First-principles data

Measurements on LiNi2Sn (Fm-3m) find a volume of 13.25 Å³/atom (diffraction). When LiNi2Sn (Fm-3m, cubic) is calculated with r2SCAN, the volume is 13.1 Å³/atom. As measured, NiV2Se4 (C2/m) has a volume of 17.41 Å³/atom (diffraction). We ran r²SCAN+rVV10 on NiV2Se4 (P-3m1, trigonal) and found that its volume is 19.0 Å³/atom. When InNb4S8 (P63/mmc) is calculated with r2SCAN, the volume is 19.9 Å³/atom. We ran r2SCAN on Mn2Te3 (P21/m, monoclinic) and found that its volume is 26.8 Å³/atom. In the lab, C11H6ClO3P (P-1) shows a volume of 11.48 Å³/atom (143 K, diffraction). We ran r²SCAN+rVV10 on C11H6ClO3P (P-1) and found that its volume is 11.0 Å³/atom. We ran r2SCAN on In3AlF6 (Fmmm, orthorhombic) and found that its volume is 17.1 Å³/atom. When Ba2Cr5S10 (P-1, triclinic) is calculated with r2SCAN, the volume is 20.2 Å³/atom. We ran r2SCAN on Zr2AlSn (P21/m) and found that its volume is 21.4 Å³/atom. We ran r2SCAN on Y2NiRh3Ge4 (P-4m2, tetragonal) and found that its volume is 17.1 Å³/atom. We ran r²SCAN+rVV10 on Ba2AlSnSe5 (Cmc21, orthorhombic) and found that its volume is 28.9 Å³/atom. When Ba3NpO6 (C2/m, monoclinic) is calculated with r2SCAN, the volume is 18.4 Å³/atom. We ran r2SCAN on Y7Co4InGe12 (P4/m, tetragonal) and found that its volume is 18.6 Å³/atom. When Ru3Rh (P63/mmc, hexagonal) is calculated with r2SCAN, the volume is 13.5 Å³/atom. We ran r2SCAN on Ba2RhPtGe (P4/nmm, tetragonal) and found that its volume is 28.9 Å³/atom. We ran r2SCAN on Pd3Cu2B (Cmmm, orthorhombic) and found that its volume is 12.7 Å³/atom. We ran r2SCAN on MgHf2ZrRh4 (R-3m, rhombohedral) and found that its volume is 16.8 Å³/atom. We ran r2SCAN on Ti4N3 (I4/mmm) and found that its volume is 10.8 Å³/atom. We ran r²SCAN+rVV10 on La6Bi3SbAs2 (C2/m, monoclinic) and found that its volume is 33.7 Å³/atom. We ran r2SCAN on V2WRh9 (R-3m, rhombohedral) and found that its volume is 13.7 Å³/atom. When TaAgAu2 (R3m, rhombohedral) is calculated with r2SCAN, the volume is 17.6 Å³/atom. We ran r²SCAN+rVV10 on BaCmAgPo3 (Cmcm, orthorhombic) and found that its volume is 34.8 Å³/atom. When UH4I5 (I4, tetragonal) is calculated with r²SCAN+rVV10, the volume is 35.2 Å³/atom. When K3Pb(HF2)F6 (C2/c) is calculated with r2SCAN, the volume is 16.7 Å³/atom. When CdNpBr6 (C2/m) is calculated with r²SCAN+rVV10, the volume is 32.2 Å³/atom.